First-principles data

With PBE, we obtain for K₂PbO₃ (space group Cmcm) a mean atomic volume of 19.9 Å³/atom. In the lab, K2PbO3 (P63/mcm) shows a volume of 15.87 Å³/atom (diffraction).
Calculations on GaSb (space group P4/mmm) with PET-MAD-S 1.6 (machine-learned potential) (remark: doubtful: it relaxed to a cell whose proportions differ from the given one's by over 8%) yield a mean atomic volume of 23.6 Å³/atom.
Calculations on cubic BaCl₂ with PBE yield a mean atomic volume of 33.6 Å³/atom. Experimentally, BaCl2 (Fm-3m) has a volume of 32.95 Å³/atom (diffraction).
Calculations on spinel CdAl₂Se₄ with PBE yield a mean atomic volume of 23.5 Å³/atom. Measurements on CdAl2Se4 (I-4) find a volume of 25.20 Å³/atom (diffraction).
Calculations on Al₃B₅N₈ (space group Amm2) (at a pressure of 6 GPa) with r²SCAN+rVV10 yield a mean atomic volume of 9.6 Å³/atom.
Calculations on Sn₂CSi (space group R3m) with PBE yield a mean atomic volume of 21.9 Å³/atom.
With PET-OMAD-S (machine-learned potential), we obtain for Pb₂ScNbO₆ (space group P4/mmm) a mean atomic volume of 13.3 Å³/atom.
Calculations on AlBP₂ (space group P3̄m1) with PBE+D4 yield a mean atomic volume of 15.2 Å³/atom.
Calculations on La2ScFeO6 (space group R-3) with PBEsol (remark: doubtful) yield a mean atomic volume of 11.8 Å³/atom.
Calculations on PtSb (space group F-43m) with LAK yield a mean atomic volume of 27.8 Å³/atom. When PtSb (P63/mmc) is measured, the volume is 20.10 Å³/atom (diffraction).
With PBEsol, we obtain for ordered Si₀.₅Ge₀.₅ (space group P6₃/mmc) a mean atomic volume of 17.6 Å³/atom.
With PBEsol, we obtain for ordered GaSe₀.₅S₀.₅ (space group Pmn2₁) a mean atomic volume of 21.1 Å³/atom.
Calculations on GeSi8C3 (space group Cm) with PBE yield a mean atomic volume of 16.3 Å³/atom.
Calculations on Ti₃TaNb₄Ru₈ (space group P4mm) (ε_biax = -0.5% in the (100) plane) with PET-OMat-S (machine-learned potential) yield a mean atomic volume of 15.4 Å³/atom.
Calculations on Ga₃AsSb₂ (space group I4̄m2) (ε_biax = -3% in the (001) plane) with LAK yield a mean atomic volume of 27.4 Å³/atom.
With PBE, we obtain for LuCr2Co2B (space group Cmm2) a mean atomic volume of 12.4 Å³/atom.